DFT results

* In3Al5P8 [R3m]: hybrid DFT (HSE06) computed largest energy gap near the Fermi level 1.921 eV, computed HOMO-LUMO energy gap ΔEHL 1.921 eV
* LaBSiO5 stillwellite [P31]: HISS computed largest energy gap near the Fermi level 8.129 eV, computed HOMO-LUMO energy gap ΔEHL 8.129 eV
* ordered In0.25Ga0.75P [Amm2]: WC computed largest energy gap near the Fermi level 1.004 eV, computed HOMO-LUMO energy gap ΔEHL 1.004 eV
* Ba3Si6N2O12 [P-3]: PBE0 computed largest energy gap near the Fermi level 7.090 eV, computed HOMO-LUMO energy gap ΔEHL 7.090 eV; vs experiment: optical gap = 5.25 eV (powder, Tauc plot with exponent 1/2, diffuse reflectance)
* wurtzite-stannite copper zinc germanium sulfide [Pmn21], Si on the Ge site (SiGe), substituted fraction x = 1/4: AM05 computed largest energy gap near the Fermi level 0.765 eV, computed HOMO-LUMO energy gap ΔEHL 0.765 eV; vs experiment: undoped Cu2ZnGeS4 (wurtz-stannite, Pmn21): band gap = 2.14 eV (indirect, E parallel to b, extrapolated to 0 K, polarised optical absorption)
* BiTe2 [C2/m], S on the Te site (STe) (site 3 of 4), substituted fraction x = 1/24: HISS (remark: doubtful: the k-points may have missed a band edge, or a crossing of bands) computed largest energy gap near the Fermi level 1.238 eV, computed HOMO-LUMO energy gap ΔEHL 1.238 eV
* Cd6S2Se3Te [P3m1]: hybrid DFT (HSE06) computed largest energy gap near the Fermi level 0.634 eV, computed HOMO-LUMO energy gap ΔEHL 0.634 eV
* Zr2Br3Cl3 [P-62m]: vdW-DF-cx computed largest energy gap near the Fermi level 1.255 eV, computed HOMO-LUMO energy gap ΔEHL 0.144 eV
* MgPb7Se8 [P-1]: r2SCAN+rVV10 computed largest energy gap near the Fermi level 0.818 eV, computed HOMO-LUMO energy gap ΔEHL 0.818 eV
* ordered Hf0.5Ti0.5O2 [Pnc2], neutral Hf-site vacancy (VHf), 24 atoms per supercell: hybrid DFT (HSE06) computed largest energy gap near the Fermi level 1.987 eV, computed HOMO-LUMO energy gap ΔEHL 1.086 eV, total spin moment per cell 4 μ_B, largest local magnetic moment (spin contribution) 0.750 μ_B; vs experiment: Hf0.5Ti0.5O2 (orthorhombic, Pbcn): optical gap = 3.42 eV (nanostructure, nanocrystalline sputtered film, allowed indirect transition, optical transmission)
* NbS2F2 [P-1], neutral F vacancy (site 1 of 2), 30-atom cell: HSE06+D3(BJ) (remark: doubtful) computed largest energy gap near the Fermi level 1.541 eV
* Sb2AsS2 [C2/m]: HISS computed largest energy gap near the Fermi level 0.858 eV, computed HOMO-LUMO energy gap ΔEHL 0.858 eV
* ordered Sn0.125Si0.875 [Pmm2], Al on the Si site (AlSi) (site 4 of 7), substituted fraction x = 1/28: hybrid DFT (HSE06) computed largest energy gap near the Fermi level 0.214 eV, computed HOMO-LUMO energy gap ΔEHL 0.000 eV
* LiYB4H16 [P-42m], neutral native H interstitial (H_i), 44 atoms per supercell: GW (G₀W₀@r2SCAN) computed largest energy gap near the Fermi level 5.028 eV, computed HOMO-LUMO energy gap ΔEHL 5.028 eV
* LaNiO6At [P312]: PBEsol+SOC computed largest energy gap near the Fermi level 0.420 eV, computed HOMO-LUMO energy gap ΔEHL 0.106 eV
* Li2O [Fm-3m]: DFT (r2SCAN) computed largest energy gap near the Fermi level 5.724 eV, computed HOMO-LUMO energy gap ΔEHL 5.724 eV; vs experiment: optical gap = 6.6 eV (optical absorption)
* Zr3Se4Te2, two-dimensional structure: hybrid DFT (HSE06) computed largest energy gap near the Fermi level 0.503 eV, computed HOMO-LUMO energy gap ΔEHL 0.503 eV
* ordered Cs0.5Na0.5C [Pbcm]: HSEsol computed largest energy gap near the Fermi level 4.479 eV, computed HOMO-LUMO energy gap ΔEHL 4.479 eV
* chalcopyrite copper indium telluride: DD-RSH-CAM computed largest energy gap near the Fermi level 1.178 eV, computed HOMO-LUMO energy gap ΔEHL 1.178 eV; vs experiment: band gap = 1.01 eV (chalcopyrite)
* MgCdZn4S6 [P3m1], neutral S-site vacancy (VS) (site 1 of 6), 36 atoms per supercell: DD-r2SCANH computed largest energy gap near the Fermi level 2.988 eV, computed HOMO-LUMO energy gap ΔEHL 2.988 eV
* BaNiO3 (barium nickelate) [P63mc], Rh on the Ni site (RhNi), substituted fraction x = 1/6: DFT (PBEsol) computed largest energy gap near the Fermi level 0.682 eV, computed HOMO-LUMO energy gap ΔEHL 0.000 eV
* Cs4Cl3Br [I4/mmm], neutral Cl-on-Br antisite, 32-atom cell: DD-RSH-CAM computed largest energy gap near the Fermi level 7.971 eV, computed HOMO-LUMO energy gap ΔEHL 7.971 eV
* La2FeAlO6 [R-3]: DFT (PBEsol) (remark: not the ground state) computed largest energy gap near the Fermi level 0.499 eV, computed HOMO-LUMO energy gap ΔEHL 0.499 eV
* Cs2SrCdCl6 [Fm-3m]: hybrid DFT (HSE06) computed largest energy gap near the Fermi level 5.663 eV, computed HOMO-LUMO energy gap ΔEHL 5.663 eV